Calculated properties

Ge₂HfSiN₄O₂ in No. 1
functional: GGA-PBE
average bond length from Hf to its 4 closest atoms: 2.028 Å

silver thioarsenite in No. 161
functional: PBE+D3(BJ)
calculated max. energy gap near EF: 0.887 eV
calculated occupied-unoccupied gap: 0.887 eV
measured: optical gap = 2.01 eV (with the transitions taken as indirect, at an unstated temperature, from a Tauc plot)

wurtzite zinc selenide, Al_Zn center, under +2% of biaxial strain in the (0001) plane, 16.7% Al
functional: GGA-PBE
cell length a: 4.131 Å
unit cell dimension c: 6.660 Å
mean distance between the dopant and its 4 nearest neighbours: 2.469 Å
lattice volume change on a per-atom basis: 1.526 %

anti-rutile dititanium nitride, (100) slab, 9.9 Å film
functional: PET-OMat-S (machine-learned potential)
surface energy per unit area: 2.52 J m⁻²

tetragonal zircon bismuth vanadate
functional: PET-MAD-S 1.6 (machine-learned potential)
mean atomic volume: 14.3 Å³/atom
measured: volume = 14.63 Å³/atom (diffraction)

fcc cobalt
functional: WC
magnetic moment per atom: 1.66 μ_B/atom
measured: saturation moment per atom = 1.7 μB (fcc, bulk phase value)

AlI3O9 in P63
functional: r2SCAN meta-GGA
calculated electronic band gap: 4.00 eV

TaNb3N4 in P-6m2, (11-20) surface, 5.9 Å film
functional: GGA-PBEsol
electron work function: 3.94 eV

ordered Ga₀.₇₅Al₀.₂₅P₀.₅Sb₀.₅ in No. 8, Te_Sb center (next to 2 Al and 2 Ga), 1 in 8
functional: r2SCAN meta-GGA
remark: doubtful
substitution energy: 0.10 eV

VCoSi in Pnma, (100) surface, 8.9 Å film
functional: GGA-PBEsol
surface energy per unit area: 3.46 J m⁻²

TaW2Mo2 in C2/m, (100) surface, 12.9 Å film
functional: DFT-LDA
calculated electronic band gap: 0.00 eV

M'-YTaO4 in P2/c, neutral Ta vacancy, 24-atom cell, from the pure elements
functional: GGA-PBE
energy of formation: 17.04 eV

Ge₂SiN₄ in No. 11, (010) slab, 4.6 Å film
functional: HSE06@PBE
calculated electronic band gap: 1.59 eV

ordered Ge₀.₅Si₀.₅O₂ in No. 4, V_O× center (site 4 of 4), 24-atom cell, from the pure elements
functional: GGA-PBE
energy of formation: 3.00 eV

InAl2P2As in Imm2, (100) surface, 4.0 Å film
functional: GGA-PBEsol
calculated electronic band gap: 1.92 eV

CdAs in No. 61, (001) slab, 4.1 Å film
functional: HSE06@PBE
calculated min. direct gap: 1.817 eV

Al₂Ga₂GeO₈ in No. 12
functional: GGA-PBEsol
polycrystalline transverse sound velocity: 4.316 km/s
Debye temperature derived from elastic moduli: 656.5 K

Al₂SrSi₂ in No. 164, Zn_Al center, 1 in 12
functional: PET-OMat-S (machine-learned potential)
substitution energy: 0.37 eV

MnRuO₄ in No. 65, (010) slab, 12.8 Å film
functional: MACE-MPA-0 (machine-learned potential)
surface energy per unit area: 0.32 J m⁻²

TiHf₂N₃ in No. 155
functional: GGA-PBE
remark: doubtful: it includes the strain energy of another functional's geometry
heat of formation: -1.29 eV per atom

gallium(II) sulfide in No. 166, sheet, 2 layers
functional: PBEsol+D3(BJ)
energy of cleavage: 0.45 J m⁻²

Ga5ScN6 in R3, neutral O interstitial, 24-atom cell, from the pure elements
functional: r2SCAN meta-GGA
energy of formation: 0.72 eV

ZnAg₂SiO₄ in No. 7
functional: HSE06@PBE
calculated max. energy gap near EF: 2.154 eV
calculated occupied-unoccupied gap: 2.154 eV

nickel trialuminide in No. 62, (010) slab, 7.4 Å film
functional: GGA-PBE
surface energy per unit area: 1.56 J m⁻²